Calculated properties

## SrTiO3 (Imma)
DFT (r2SCAN) results
average electronic dielectric constant: 5.65
experimental value: SrTiO3 (Pm-3m): electronic permittivity = 6.1 (refractive index squared)

## Sn4GeTe4Se (R3m)
r²SCAN+rVV10 and r²SCAN results
average electronic dielectric constant: 40.42

## PbTi2O6 (C2/m)
DFT (r2SCAN) results
average electronic dielectric constant: 6.50
isotropic average of the static dielectric tensor: 31.4
average polar phonon energy: 76 meV
average phonon energy: 45 meV

## ordered BaTe0.5Se2.5 (Cm)
r²SCAN+rVV10 and r²SCAN results
average electronic dielectric constant: 12.96

## CdHg2S3 (Cmc2_1)
r²SCAN+rVV10 and r²SCAN results
average electronic dielectric constant: 7.96

## ordered Mg0.2Cd0.8O (I-4)
DFT (r2SCAN) results
average electronic dielectric constant: 5.23

## N2H9InP2O8 (Fdd2)
DFT (r2SCAN) results
average electronic dielectric constant: 2.64

## BaZn3C4O12 (R32)
DFT (r2SCAN) results
average electronic dielectric constant: 3.06

## AlAgO2 (R3m)
DFT (r2SCAN) results
average electronic dielectric constant: 5.10

## AgCd2AlO4 (I-42m)
DFT (r2SCAN) results
average electronic dielectric constant: 4.69

## beta-berlinite (AlPO4)
DFT (r2SCAN) results
average electronic dielectric constant: 2.20
experimental value: AlPO4 (P3221): electronic permittivity = 2.32 (in the basal plane, optical value quoted from Weber's handbook)

## molybdenite (MoS2) (P6_3/mmc)
DFT (r2SCAN) results
average electronic dielectric constant: 11.70
isotropic average of the static dielectric tensor: 11.8
average polar phonon energy: 49 meV
average phonon energy: 37 meV
experimental value: electronic permittivity = 6.2 (single crystal, along c, oscillator fit to polarized infrared reflectance), static permittivity = 15.4 (2H, in the basal plane, infrared reflectivity)

## TiHfCaSrO6 (F-43m)
DFT (r2SCAN) results
average electronic dielectric constant: 4.73

## AlIrMnTa (F-43m)
DFT (r2SCAN) results
average electronic dielectric constant: 24.05

## NbSrO2N (Ima2)
DFT (r2SCAN) results
average electronic dielectric constant: 5.91

## HgP2 (R3m)
DFT (r2SCAN) results
average electronic dielectric constant: 16.80
isotropic average of the static dielectric tensor: 17.7
average polar phonon energy: 3 meV
average phonon energy: 25 meV

## Cd2HgTe2Se (Cmc2_1)
r²SCAN+rVV10 and r²SCAN results
average electronic dielectric constant: 8.49

## Zn2SnGeAs4 (I-4)
DFT (r2SCAN) results
average electronic dielectric constant: 13.77